{"compound": "ZrGa12", "space_group": "Fm-3m", "method": "HSE06", "bulk elastic modulus [GPa]": 59}
{"compound": "HfPdAg", "space_group": "I4mm", "method": "r2SCAN", "E_f [eV/atom]": -0.50}
{"compound": "CePd2In", "space_group": "Fm-3m", "method": "SevenNet-0 (machine-learned potential)", "atomic volume [Å3/atom]": 20.6, "lab value": "CePd2In (P63/mmc): volume = 21.32 Å³/atom (diffraction)"}
{"compound": "TiZrHf2O8", "space_group": "C2/m", "system": "ε_biax = +0.5% in the (001) plane", "method": "HSE06", "remark": "doubtful", "electron effective mass m* [mₑ]": 1.06}
{"compound": "CuAg4Co3", "space_group": "P2/m", "system": "ε_biax = +0.5% in the (001) plane", "method": "EAM (force field)", "atomic volume [Å3/atom]": 14.5}
{"compound": "Pb4CdSeTe4", "space_group": "I4/mmm", "method": "LDA", "remark": "doubtful", "hole effective mass (harmonic mean over directions) [mₑ]": 0.155}
{"compound": "NbAl8", "space_group": "I4/mmm", "method": "LDA", "theoretical bandgap energy [eV]": 0.00}
{"compound": "Mo2TiHfO10", "space_group": "P-1", "system": "under uniaxial strain of +2.4% in the [001] direction, other dimensions fixed", "method": "r2SCAN", "strain-induced change in total energy [meV/atom]": 6.809, "tension-positive uniaxial stress [GPa]": 5.857}
{"compound": "Cd3MgTe4", "space_group": "P-43m", "method": "PET-OMat-S (machine-learned potential)", "G_Hill [GPa]": 12.41, "Hill Young's modulus EH [GPa]": 33.28, "elastic modulus C11 [GPa]": 44.70, "elastic modulus C12 [GPa]": 29.96, "elastic modulus C44 [GPa]": 17.59, "Poisson's ratio (Voigt–Reuss–Hill average)": 0.341}
{"compound": "AuNaSe", "space_group": "P63/mmc", "method": "LDA", "bulk elastic modulus [GPa]": 47}
{"compound": "Cd4S3Se", "space_group": "Pmc21", "method": "Stillinger-Weber (force field)", "total-energy difference E − E(ordered Pmn21) [meV/atom]": 0.542}
{"compound": "Sn5STe4", "space_group": "Imm2", "system": "at 4 gigapascals", "method": "PBEsol", "lattice parameter a [Å]": 4.270, "b-axis length [Å]": 30.15, "c-axis lattice parameter [Å]": 4.310, "calculated density [g/cm^3]": 6.798, "⟨dNN⟩ [Å]": 2.928, "shortest S–X distance (X in the first shell) [Å]": 2.784}
{"compound": "Pd2Pt2Fe11Mn", "space_group": "Amm2", "system": "ε_biax = -0.8% in the (100) plane", "method": "PBEsol", "magnetization M [μ_B/atom]": 2.09}
{"compound": "Xe", "space_group": "Im-3m", "system": "at 2 GPa", "method": "r2SCAN+D3(BJ)", "atomic volume [Å3/atom]": 47.6}
{"compound": "zirconium ditelluride (ZrTe2)", "space_group": "P63mc", "method": "r2SCAN", "electronic DOS in a window of about ±0.2 eV centered on the Fermi energy [states/eV per atom]": 0.252}
{"compound": "Mg2SiS4", "space_group": "P-3m1", "method": "r2SCAN", "electron effective mass m* [mₑ]": 0.34}
{"compound": "AlAgMg2Te4", "space_group": "I-42m", "method": "PBEsol", "E_f [eV/atom]": -0.55}
{"compound": "Ir6AgPt", "space_group": "P4/mmm", "method": "r2SCAN-L", "electronic DOS in a window of about ±0.2 eV centered on the Fermi energy [states/eV per atom]": 1.588}
{"compound": "Al4Cr3", "space_group": "I4/mmm", "system": "ε_biax = -1.6% in the (001) plane", "method": "LDA", "electronic DOS in a window of about ±0.2 eV centered on the Fermi energy [states/eV per atom]": 0.541, "near-EF spin polarization [%]": -6.87, "maximum local spin moment [μB]": 1.577}
{"compound": "AlRhSr2", "space_group": "R3m", "method": "MS2", "remark": "doubtful: it includes the strain energy of another functional's geometry", "E_f [eV/atom]": -0.37}
{"compound": "VBr2I", "space_group": "Ama2", "system": "spins up-down-up-down", "method": "rev-vdW-DF2", "magnetization M [μ_B/atom]": 0.00}
{"compound": "Ba2Lu2S5", "space_group": "Ima2", "method": "BLYP", "hole effective mass (harmonic mean over directions) [mₑ]": 0.478}
{"compound": "SnTi2Cd2O8", "space_group": "C2/m", "method": "SevenNet-0 (machine-learned potential)", "atomic volume [Å3/atom]": 13.1}
{"compound": "Fe5Pb", "space_group": "P4/mmm", "method": "r2SCAN+rVV10", "E_f [eV/atom]": 0.25}
{"compound": "Zn5Ag", "space_group": "P-62m", "method": "PBEsol", "theoretical bandgap energy [eV]": 0.00}
{"compound": "BiK3As6Se12", "space_group": "P-3", "system": "under uniaxial strain of -1% in the [1-100] direction", "method": "r2SCAN", "mean strain normal to the load axis [%]": 0.323}
{"compound": "Ca3GeO5", "space_group": "P-43m", "method": "rigid-ion Morse (force field)", "frequency of the lowest Γ-point optical mode (negative values denote imaginary frequencies) [cm⁻¹]": 136.5}
{"compound": "SnFeLaSrO6", "space_group": "Pc", "method": "PBEsol", "remark": "not the ground state; without LO-TO splitting", "highest-frequency Γ mode without LO–TO splitting [cm⁻¹]": 657}
{"compound": "Co4Zr3Ge4", "space_group": "Immm", "method": "PBEsol", "E_f [eV/atom]": -0.72}
{"compound": "NiAg", "space_group": "P4/mmm", "method": "PBEsol", "elastic modulus C12 [GPa]": 101.0, "elastic modulus C13 [GPa]": 142.3, "elastic modulus C33 [GPa]": 185.4, "elastic modulus C44 [GPa]": 87.30, "maximum local spin moment [μB]": 0.297, "Poisson's ratio (Voigt–Reuss–Hill average)": 0.349}
{"compound": "PdRb2F3Cl", "space_group": "Amm2", "system": "lattice fixed to that of K2PdF3Cl", "method": "DD-r2SCANH", "theoretical direct band gap [eV]": 5.556}
{"compound": "GaAlNAs", "space_group": "Pmm2", "system": "Pmm2 ordering, 22% unlike pairs", "method": "HSE06", "electronic DOS in a window of about ±0.4 eV centered on the Fermi energy [states/eV per atom]": 0.079}